BEEF-vdW run on Zr2V3Al (R-3m) finished: near-Fermi-level density of states (DOS, window half-width ≈ 0.2 eV) = 1.781 states/eV per atom
PET-OMAD-S (machine-learned potential) run on Au2Cu (I4/mmm) finished: bulk modulus K = 157 GPa
PET-OMat-S (machine-learned potential) run on marcasite-type NiSb2 finished: average volume per atom = 21 Å³/atom [experiment: volume = 19.00 Å³/atom (diffraction)]
rSCAN run on GaAl2P2Sb (I-4m2), at 3 gigapascals finished: average volume per atom = 22 Å³/atom
SG4 run on KInH2 (Cmcm) (remark: doubtful) finished: hole conductivity effective mass (directional harmonic mean) = 0.163 m₀
rMS-RPBEl run on HgGaAlTe4 (I-4) finished: average volume per atom = 34 Å³/atom
DFT-HSE06 run on FePdPt2 (P4/mmm) finished: enthalpy of formation = -0.4 eV atom⁻¹
DFT-PBEsol run on SnPb2CGe2 (I-4m2) finished: frequency of the lowest Γ-point optical mode (negative values denote imaginary frequencies) = 33.85 cm^-1
DFT-HSE06 run on Cd2Zn3S2Se3 (Imm2), +1.5% biaxial strain in (001), no Poisson relaxation finished: calculated electronic band gap = 1.9 eV
DFT-HSE06 run on RbLi2InBr4Cl2 (P-1) (remark: doubtful: it includes the strain energy of another functional's geometry) finished: formation energy referenced to the R-3 phases of RbLi2InCl6 and RbLi2InBr6 = 0.182 meV/atom
OFR2 run on TaNb3AsP3 (Pmm2) finished: average volume per atom = 16 Å³/atom
DFT-r2SCAN run on CaPd2Pt2Ag (Imm2) finished: θD from the mean sound velocity = 282.3 K
PET-MAD-S 1.6 (machine-learned potential) run on ScNbO4 (Cmc21), (001)-plane biaxial strain: +2.4% finished: energy relative to the unstrained structure = 12.44 meV/atom, half-trace of the in-plane stress tensor (compression negative) = 6.231 GPa
DFT-r2SCAN run on Ta3Cr2 (I4/mmm), keeping the Ta3Mo2 lattice finished: frequency of the lowest Γ-point optical mode (negative values denote imaginary frequencies) = 30.41 cm^-1
DFT-r2SCAN run on K2SiN2 (I4/mmm) (remark: doubtful) finished: one-third of the trace of the high-frequency dielectric tensor = 3.176, static refractive index n(0) averaged over directions = 1.782
TPSSh run on 1T-HfSe2 (P-3m1), +0.5% uniaxial strain along [0001] finished: calculated electronic band gap = 1.0 eV [experiment: HfSe2 (P-3m1): band gap = 1.13 eV (n-type)]
mBJ run on LiAuH2 (R-3m) finished: average electron effective mass = 0.17 m₀
r²SCAN+SOC run on RbTlPdF3Br (Pm) finished: formation energy referenced to the Amm2 phases of Rb2PdF3Br and Tl2PdF3Br = -0.355 meV/atom
r²SCAN+D3(BJ) run on MgHgS2 (R-3m) finished: frequency of the lowest Γ-point optical mode (negative values denote imaginary frequencies) = 83.14 cm^-1, one-third of the trace of the high-frequency dielectric tensor = 5.440, static refractive index n(0) averaged over directions = 2.332, optical anisotropy Δn (ne − no) = 0.829
DFT-HSE06 run on Ti2Al3Ag3 (Pm) (remark: doubtful: the cells may differ in a second way, such as a distortion that only some of them made, so their differences needn't come from the stated change) finished: enthalpy of formation = -0.2 eV atom⁻¹
DFT-r2SCAN run on Ag2CuGaF6 (C2/m) finished: frequency of the lowest Γ-point optical mode (negative values denote imaginary frequencies) = 24.44 cm^-1
LC-ωPBE run on ordered FrBr0.75I0.25 (Cmmm) finished: θD from the mean sound velocity = 85.78 K
DFT-HSE06 run on FeB2 (Pmmn) finished: near-Fermi-level density of states (DOS, window half-width ≈ 0.2 eV) = 0.097 states/eV per atom
SevenNet-0 (machine-learned potential) run on Ca2AlO4 (I4/mmm) finished: frequency of the lowest Γ-point optical mode (negative values denote imaginary frequencies) = 131.6 cm^-1